At the r2SCAN+rVV10 level, the (102) surface of POBr2F (P21/c) (remark: perhaps lowered by a distortion) shows a surface energy of 0.1 J/m².
According to r²SCAN, the (230) face of Al2MgSiN4 (Pmn21, no. 31) has a surface energy of 2.2 J/m².
At the r2SCAN+U level, Ni2V4O9 (Cc) (remark: the magnetic order is undecided) shows a largest atomic moment of 1.65 μB, a magnetisation of 0.16 T and a lead of parallel spins over the best other order of -22 meV per magnetic atom.
According to r2SCAN+U, gadolinium manganite (Pnma, no. 62) has a shear modulus of 75 GPa and a Young's modulus of 196 GPa.
At the r2SCAN+rVV10 level, the (110) face of Mg3SbN (Pm-3m, no. 221) shows a surface energy of 1.2 J/m².
At the PBEsol level, CoFeSi (Pnma, no. 62) shows a density of 7.66 g/cm³ and an energy above competing phases of 59 meV/atom.
According to r²SCAN, WTaSi (Pnma, no. 62) has a net magnetic moment of 0.0 μB per atom.
At the HSE06 level, SrNaBr3 (R-3, no. 148) shows a computed band gap of 5.7 eV.
According to derived from the RPA on formation and cohesion (on r2SCAN's orbitals), dolomite-type CaSnB2O6 has a formation energy per O atom by the RPA of -4.47 eV.
According to r2SCAN+rVV10, CsLiCl2 (P4/nmm) has a formation energy of -2.2 eV per atom.
At the r²SCAN level, C15 ScIr2 (Fd-3m) shows a formation energy of -0.8 eV per atom. As measured, it has a formation enthalpy of -199 kJ/mol (by direct synthesis calorimetry).
At the HSE06 level, Ta4Sr5O15 (P-3m1, no. 164) shows a computed band gap of 4.6 eV. When Ta4Sr5O15 (P-3m1) is measured, the band gap is 4.75 eV (hexagonal, powder).
At the r²SCAN level, CuNi2Te4 (Fd-3m) shows a formation energy of -0.2 eV per atom.
At the AFQMC on cohesion (with the RPA's size correction) level, beryllium molybdate (I-4, no. 82) shows a cohesive energy by AFQMC of 5.73 eV per atom and a share of the cohesive energy that comes from correlation of 45.9 %.
According to r2SCAN+rVV10, the (011) face of SnAg2K2Se4 (P2/c, no. 13) has a surface energy of 0.4 J/m².
According to r²SCAN, Zr2RhAu3 (P4mm) has a bulk modulus of 169 GPa.
At the r²SCAN level, C15b Ni4MgLa shows a density of 7.45 g/cm³, an energy above competing phases of -11 meV/atom, a cohesive energy of 4.28 eV/atom and a states at Fermi level of 0.63 per eV per atom.
According to HSE06, FeZnLuO4 (R3m, no. 160) has a computed band gap of 3.2 eV.
At the r2SCAN+rVV10 level, YN (P63/mmc) shows a net magnetic moment of 0.0 μB per atom.
According to r²SCAN, LaAgNb2O7 (P4/mmm) has a volume of 17 Å³ per atom. In the lab, LaAgNb2O7 (I41/acd) shows a volume of 14.63 Å³/atom (diffraction).
According to r²SCAN, EuAgF4 (I41/amd) has a volume of 15 Å³ per atom.
According to r²SCAN, Hf2Al4C5 (R-3m) has a density of 6.71 g/cm³, an energy above competing phases of 19 meV/atom, a cohesive energy of 6.45 eV/atom and a states at Fermi level of 0.16 per eV per atom.
At the r²SCAN level, the (001) face of GaCoFe4 (P4/mmm, no. 123) shows a surface energy of 1.8 J/m².
At the PBEsol+DMFT at 600 K level, cesium ruthenate(VI) (Pnma, no. 62) shows a magnetic ions' share of the states at the poorer edge of the gap by DMFT, taken as 0 if there is no gap or a wide band sets it of 0.00 %.